Computed values

crystal & symmetry & system & functional & remark & result & expt. \\
\hline
γ-Si$_{3}$N$_{4}$ & Fd$\bar{3}$m, No. 227 & - & PBE+D3(BJ) & - & calculated energy gap 3.3 eV & band gap 5.05 eV (γ, spinel) \\
SnZrSe4 & I-4 & +3% biaxial strain in the (001) plane & HSE06@PBE & - & calculated direct gap E$_{g}$,dir 2.160 eV & - \\
Ge1 Li1 O5 Ta1 & C2/c, No. 15 & uniaxial strain ε = -1.2% along [010] & PBEsol & - & electron effective mass m* 1.03 m_0 & - \\
Mn1 O2 & Pnnm, No. 58 & - & MACE-MPA-0 (machine-learned potential) & - & volume 10 A^3/atom & Mn1 O2 (P42/mnm): volume 9.24 Å³/atom (diffraction) \\
awaruite (FeNi$_{3}$) & - & uniaxial strain ε = +1% along [111] & MACE-MPA-0 (machine-learned potential) & - & volume 11 A^3/atom & unstrained FeNi3 (Pm-3m): volume 11.14 Å³/atom (diffraction) \\
Mo2 Nb1 O10 V1 & P4mm, No. 99 & [001]–[100] shear strain: +2.4% & PBEsol & - & total magnetic moment per atom 0.0 μB/atom & - \\
tetragonal BaTiO3 & P4mm & +0.75% biaxial strain in the (100) plane & PBEsol & - & E(ε) − E(0) 1.031 meV atom⁻¹; mean biaxial stress (tension positive) 1.704 GPa & - \\
Nb4BPTe2 & P-3m1 & - & LDA & - & average DOS within approximately ±0.2 eV of the Fermi level 0.576 states/eV per atom & - \\
Mg1 O1 & P6$_{3}$mc, No. 186 & - & PBE & - & electron effective mass m* 0.34 m_0 & - \\
Mo1 N2 Ta1 & P$\bar{3}$m1, No. 164 & - & LDA & - & average DOS within approximately ±0.2 eV of the Fermi level 0.399 states/eV per atom; average band velocity magnitude at E$_{F}$ 6.056 10⁵ m/s & - \\
Se2 Te2 Ti1 V1 & - & nanosheet, biaxial strain ε$_{∥}$ = -1% & PBE & - & calculated energy gap 0.0 eV & - \\
ordered Hf$_{0.75}$Zr$_{0.25}$O$_{2}$ & P1, No. 1 & [010]–[001] shear strain: +4.5% & PBEsol & - & E(ε) − E(0) 7.191 meV atom⁻¹; shear stress component 4.448 GPa & - \\
Ga1 N3 Sc2 & P$\bar{3}$m1, No. 164 & - & MACE-MPA-0 (machine-learned potential) & without LO-TO splitting & highest optical phonon frequency at Γ 620 1/cm & - \\
S8 Sn3 Zr1 & - & nanosheet, uniaxial ΔL/L$_{0}$ = +0.75% along the in-plane direction orthogonal to a shortest lattice vector & LDA & doubtful: the differences between the cells may be largely numerical noise or rounding & hole conductivity effective mass (directional harmonic mean) 0.355 m_0 & - \\
Cl2 P1 Sb1 Sn2 & - & nanosheet & HSE06@PBE & - & calculated energy gap 1.5 eV & - \\
ordered Sn$_{0.4}$Si$_{0.6}$C & P3m1, No. 156 & - & optB88-vdW & - & volume 13 A^3/atom & - \\
Cr1 N6 Nb4 Ta1 & P3m1, No. 156 & uniaxial strain ε = +1.6% along [11$\bar{2}$0] & PET-MAD-S 1.6 (machine-learned potential) & - & volume 11 A^3/atom & - \\
CdI2-type FeBr$_{2}$ & P$\bar{3}$m1, No. 164 & uniaxial strain ε = +0.5% along [11$\bar{2}$0] & LDA & - & volume 22 A^3/atom & unstrained FeBr2 (P-3m1): volume 25.63 Å³/atom (293 K, diffraction) \\
Au3 Co3 Ru2 & P4mm, No. 99 & uniaxial strain ε = +1% along [100] & MACE-MPA-0 (machine-learned potential) & - & E(ε) − E(0) 0.488 meV atom⁻¹; longitudinal stress in uniaxial tension (+) or compression (−) 1.086 GPa & - \\
α-quartz GeO$_{2}$ & - & - & PBE & - & calculated energy gap 3.5 eV & band gap 6.6 eV (hexagonal, quartz type) \\
Cd1 Hg4 S1 Te4 & Imm2, No. 44 & - & MACE-MPA-0+D3(BJ) (machine-learned potential) & - & formation energy per atom -0.2 eV per atom & - \\
F7 Mn1 Na2 Sc1 & Ima2, No. 46 & - & r2SCAN & - & largest local magnetic moment (spin contribution) 4.610 Bohr magnetons & - \\
ordered Sn$_{0.5}$Si$_{0.5}$O$_{2}$ & Cmmm, No. 65 & - & PBE & - & a-axis lattice constant 6.328 Å; b 6.506 Å; lattice parameter c 2.979 Å; volumetric mass density 5.708 g cm⁻³; ⟨d$_{NN}$⟩ 1.854 Å; minimum distance from O to its nearest neighbors 1.775 Å & - \\
Nb2 Se8 Ti1 V1 & C2/m, No. 12 & under biaxial strain of +0.75% in the (001) plane & PBEsol & - & volume 21 A^3/atom & - \\